monoclinic TaPt$_3$ (space group P2$_1$/m, no. 11) | rev-vdW-DF2 | E$_{form}$: -0.73 eV/atom
orthorhombic Al$_2$W$_3$O$_{12}$ | RPBE | volume per atom: 16.5 A^3/atom
orthorhombic CrAs (space group Pnma, no. 62) | optB88-vdW | effective isotropic shear modulus μ: 66.5 GPa | polycrystalline elastic modulus E: 158 GPa | effective isotropic Poisson ratio: 0.189 | single-crystal elastic constant C11: 151 GPa | single-crystal elastic constant C12: 56.1 GPa | single-crystal elastic constant C13: 58.1 GPa
mixed-valence perovskite AuCsBr3 | HSE06 | unit cell dimension a: 7.954 Å | cell parameter along the c axis: 11.731 Å [experiment: a = 7.759, c = 11.308 Å (tetragonal distorted perovskite, powder X-ray diffraction)]
tetragonal La$_4$InSbS$_9$ (space group P4$_1$2$_1$2, no. 92), on the r2SCAN structure | HISS | computed E$_g$: 3.61 eV [experiment: optical gap 2.07 eV]
C40 VSi2 (space group P6422) | r²SCAN | local spin moment on V: 0.22 μB
monoclinic Cs$_2$SnP$_2$Se$_6$ (space group P2$_1$/c, no. 14) | HSE06 | computed smallest valence-to-conduction band separation at the same k-point: 2.82 eV [experiment: band gap 2.06 eV (monoclinic)]
cubic CeIn$_3$ (space group Pm$\bar{3}$m, no. 221) | BEEF-vdW (remark: in its own antiferromagnetic order) | magnetic moment per atom: 0.00 Bohr magnetons per atom
L21 Fe$_2$VSn | RPBE | E$_{form}$: 0.00 eV/atom
chalcopyrite AgAlSe$_2$ (space group I$\bar{4}$2d, no. 122) | PBE | unit cell dimension a: 6.028 Å | cell parameter along the c axis: 11.122 Å [experiment: a = 5.968, c = 10.77 Å (chalcopyrite, 298 K)]
Co3CeB2 (space group P6/mmm, no. 191) | rVV10 | unit cell dimension a: 5.071 Å | cell parameter along the c axis: 3.038 Å [experiment: a = 5.061, c = 3.038 Å (diffraction)]
monoclinic Rb$_3$Nb$_2$AsSe$_{11}$ (space group Cc, no. 9) | PBEsol | volume per atom: 28.8 A^3/atom [experiment: volume 29.12 Å³/atom (diffraction)]